DFT results

Q: What does HSE06 give for CdSnSiO5 (C2/c, #15)?
A: The calculated smallest valence-to-conduction band gap at the same k-point is 4.250 eV.

Q: What does r2SCANh give for K2HgSnSe4 (I-42m) (-3% biaxial strain in the (001) plane)?
A: The calculated smallest valence-to-conduction band gap at the same k-point is 2.468 eV, the strain energy is 9.151 meV atom⁻¹ and the average in-plane stress (tensile positive) is -1.743 GPa.

Q: What does r2SCAN0 give for ZnGeO3 (Pmma, #51)?
A: The calculated smallest valence-to-conduction band gap at the same k-point is 3.967 eV.

Q: What does HSE06 give for K2CsNbO4 (I-4, #82)?
A: The calculated smallest valence-to-conduction band gap at the same k-point is 5.028 eV.

Task: estimate the HSE06 result for Sr2AlSbO6 (I4/m, #87).
Answer: calculated smallest valence-to-conduction band gap at the same k-point 4.279 eV

Q: What does r2SCAN+SOC give for CdS (R3m, #160)?
A: The calculated smallest valence-to-conduction band gap at the same k-point is 1.599 eV.
Measurements on CdS (P63mc) find a band gap of 2.53 eV (298 K).

Q: What does HSE06 give for ordered Mg0.6Zn0.4O (I4/mmm, #139)?
A: The calculated smallest valence-to-conduction band gap at the same k-point is 4.883 eV.

Task: estimate the DD-r2SCANH result for NaTl2InBr4 (P2/m).
Answer: calculated smallest valence-to-conduction band gap at the same k-point 2.829 eV

Q: What does HSE12s give for ordered In0.25Ga0.25Al0.5Sb0.75As0.25 (Cm, #8)?
A: The calculated smallest valence-to-conduction band gap at the same k-point is 1.256 eV.

Q: What does PBEsol give for NbPtGa (F-43m)?
A: The calculated smallest valence-to-conduction band gap at the same k-point is 0.484 eV.

Q: What does HSE06 give for SnI2 (C2/m, #12)?
A: The calculated smallest valence-to-conduction band gap at the same k-point is 2.386 eV.
In experiments on SnI2 (layered 2H-PbI2 type (1T) monolayer, P-3m1), the band gap is 2.94 eV (monolayer, film, scanning tunnelling spectroscopy).

Task: estimate the HSE06 result for AlSiP (P3m1, #156) ([0001] axis strained uniaxially by -4.5%).
Answer: calculated smallest valence-to-conduction band gap at the same k-point 2.050 eV

Q: What does GW (G0W0@HSE06) give for MgIn2SnAs4 (I-42m) (+1.5% biaxial strain in the (001) plane, other dimensions held)?
A: The calculated smallest valence-to-conduction band gap at the same k-point is 0.813 eV.

Q: What does HSE06 give for AgAlS2 (R-3m, #166) (uniaxial strain ∥ [1-100]: -3.6%, transverse dimensions constant)?
A: The calculated smallest valence-to-conduction band gap at the same k-point is 2.939 eV, the strain energy is 10.37 meV atom⁻¹ and the uniaxial stress (tension positive) is -4.686 GPa.
When unstrained AgAlS2 (chalcopyrite, I-42d) is measured, the band gap is 3.13 eV.

Q: What does DSH give for Na2MgZrSe4 (P2/m, #10)?
A: The calculated smallest valence-to-conduction band gap at the same k-point is 1.926 eV.

Task: estimate the HSE06 result for YAlN2 (P3m1).
Answer: calculated smallest valence-to-conduction band gap at the same k-point 3.613 eV

Task: estimate the LDA result for Be2Zn3S4Se (I-4m2) (+1.2% shear strain between [100] and [001]).
Answer: calculated smallest valence-to-conduction band gap at the same k-point 2.563 eV

Q: What does HSE06 give for pyrite-type SnN2?
A: The calculated smallest valence-to-conduction band gap at the same k-point is 2.630 eV.

Task: estimate the TPSSh result for Pb3SnSTe3 (R3m) (+2% uniaxial strain along [0001]).
Answer: calculated smallest valence-to-conduction band gap at the same k-point 0.988 eV

Q: What does PBEsol give for Sr2BiSbO6 (R-3, #148)?
A: The calculated smallest valence-to-conduction band gap at the same k-point is 2.820 eV.

Q: What does B3PW91 give for LaCu2InO4 (P-3m1, #164)?
A: The calculated smallest valence-to-conduction band gap at the same k-point is 2.612 eV.

Q: What does AM05 give for PdPbF6 (R-3, #148) ((0001) in-plane biaxial strain of -2%)?
A: The calculated smallest valence-to-conduction band gap at the same k-point is 1.812 eV.

Q: What does GW (G0W0@HSE06) give for ordered Rb2Sr2As0.5P0.5Bi (I4mm, #107)?
A: The calculated smallest valence-to-conduction band gap at the same k-point is 1.402 eV.

Task: estimate the HSE06 result for CaAg2GeS4 (I222).
Answer: calculated smallest valence-to-conduction band gap at the same k-point 1.605 eV